Computed values

When Sr2MgB2O6 (space group No. 12) is calculated with HSE, the calculated band gap Eg is 6.57 eV. Experimentally, it has an optical gap of 7.21 eV (single crystal, UV cut-off edge in transmission). When Sc2SiGeSe6 (space group R3) (-1.5% biaxial strain in the (0001) plane) is calculated with MACE-MPA-0+D3(BJ) (machine-learned potential), the V/N is 23.0 Å³ per atom. When magnesium tin bromide (MgSnBr6) (space group No. 148) (-3% biaxial strain parallel to (0001)) is calculated with r²SCAN+D3(BJ) (remark: without LO-TO splitting), the highest optical phonon frequency at Γ is 235 cm^-1. When CaVBr5Cl (space group P1) is calculated with r²SCANh, the magnetic moment is 0.12 μB/atom. We ran PET-MAD-S 1.6 (machine-learned potential) on radium titanium oxide (RaTiO3) (space group No. 221) and found that its polycrystalline shear modulus in the Voigt-Reuss-Hill approximation is 101.5 GPa, its modulus of elasticity (Hill average) is 248.3 GPa, its C11 is 270.3 GPa, its C12 is 89.24 GPa, its C44 is 109.5 GPa and its Hill-averaged Poisson ratio is 0.223. We ran GGA-PBEsol on cobalt iron oxide (CoFeO3) (space group No. 161) (lattice fixed to that of TiFeO3) and found that its maximum local spin moment is 3.474 Bohr magnetons. When intermetallic MgIr2Sn2 (space group No. 164) (-1.5% biaxial strain parallel to (11-20)) is calculated with r²SCAN, the out-of-plane strain ε⊥ for the (11-20) orientation is 1.480 %. We ran SevenNet-l3i5 (machine-learned potential) on magnesium nickel phosphide (MgNiP) (space group No. 194) (remark: without LO-TO splitting) and found that its highest optical phonon frequency at Γ is 380 cm^-1. When intermetallic Y2HfTi3Ir4 (space group No. 21) (ε_[100] = +0.8%, uniaxial) is calculated with PET-OMAD-S (machine-learned potential), the min. optical phonon freq. at Γ (imag. as negative) is 56.95 cm^-1. We ran HSE on YPd2Al (space group P63/mmc) (at 6 GPa) and found that its calculated band gap Eg is 0.00 eV. When tantalum monoxide (space group No. 166) (external pressure of 16 GPa) is calculated with LDA, the min. optical phonon freq. at Γ (imag. as negative) is 254.3 cm^-1. When intermetallic Ti3Ag2Ga (space group No. 123) is calculated with optB88-vdW, the calculated band gap Eg is 0.00 eV. When ZrHf2SSe5 (space group No. 156) (ε_[11-20] = -1.5%, uniaxial) is calculated with r²SCAN+rVV10, the average lateral strain is 0.281 %. When W3Mo (space group Ama2) is calculated with GGA-PBEsol, the λep is 0.292 and the electronic mean free path at room temperature is 9.592 nm. When Li2LaAlO4 (space group I-42m) (+1.6% biaxial strain in the (110) plane) is calculated with r²SCAN, the out-of-plane strain ε⊥ for the (110) orientation is -1.395 %. When Hf3TaN4 (space group Pmm2) is calculated with rev-vdW-DF2, the density of electronic states g(E) within roughly 0.2 eV on either side of the Fermi level is 0.316 states/eV per atom. When intermetallic TaZnGaMg (space group No. 119) (lattice fixed to that of TaZnGaAl) is calculated with r²SCAN, the min. optical phonon freq. at Γ (imag. as negative) is 98.52 cm^-1. We ran optB88-vdW on intermetallic Ta4RuCo (space group No. 97) and found that its density of electronic states g(E) within roughly 0.2 eV on either side of the Fermi level is 0.959 states/eV per atom. When barium vanadium nitride (BaVN3) (space group No. 63) (external pressure of 4 GPa) is calculated with PET-MAD-S 1.6 (machine-learned potential) (remark: without LO-TO splitting), the highest optical phonon frequency at Γ is 1191 cm^-1. We ran GGA-PBEsol on kagome-staircase nickel orthovanadate and found that its V/N is 10.3 Å³ per atom. As measured, it has a volume of 10.70 Å³/atom (299 K, diffraction). When intermetallic Ti3Pd5 (space group No. 123) (+1.6% biaxial strain parallel to (110)) is calculated with HSE, the strain energy is 7.402 meV/atom and the average of the two in-plane principal stresses (tension taken as positive) is 4.635 GPa. We ran DD-r²SCANH on lithium cadmium aluminum oxide (LiCd2AlO4) (space group No. 121) and found that its calculated minimum direct energy gap is 4.138 eV. When Cd4AsPAt2 (space group No. 82) is calculated with HSE, the theoretical density is 5.858 g/cm3, the average nearest-neighbor distance is 2.675 angstrom, the cell length a is 6.565 angstrom, the c-axis lattice parameter is 12.83 angstrom, the mean P–neighbor distance (4 nearest neighbors) is 2.489 angstrom and the mean As–neighbor distance (4 nearest neighbors) is 2.568 angstrom. We ran PET-OMat-S (machine-learned potential) on Ba2Al3Sn (space group Pmm2) (remark: without LO-TO splitting) and found that its highest optical phonon frequency at Γ is 349 cm^-1. When Ba2SrSO6 (space group No. 225) is calculated with HSE, the calculated band gap Eg is 5.41 eV. When BaTeSe2 (space group No. 99) (+1% biaxial strain parallel to (001)) is calculated with LAK (remark: doubtful: the k-points may have missed a band edge, or a crossing of bands), the density of electronic states g(E) within roughly 0.2 eV on either side of the Fermi level is 0.030 states/eV per atom. When Ca3BSbO3 (space group No. 194) is calculated with HSE, the calculated minimum direct energy gap is 3.222 eV. We ran WC on SnSi3Ge6 (space group No. 8) (remark: doubtful: it includes the strain energy of another functional's geometry) and found that its formation energy referenced to the Imm2 phases of SnGe9 and SnSi9 is 18.58 meV/atom. When 4H-tin disulfide (space group No. 186) (-3.6% uniaxial deformation along [11-20], cell otherwise fixed) is calculated with PET-OMat-S+D3(BJ) (machine-learned potential), the strain energy is 12.92 meV/atom and the uniaxial stress (tension positive) is -5.279 GPa. When La6N2O2SeS3 (space group No. 8) is calculated with r²SCAN, the E_form is -2.64 eV per atom. We ran SCAN0 on BeZnSi2Sb4 (space group I-4) and found that its calculated minimum direct energy gap is 2.096 eV. When LuPd2Ga2 (space group I4/mmm) is calculated with r²SCAN, the calculated band gap Eg is 0.00 eV.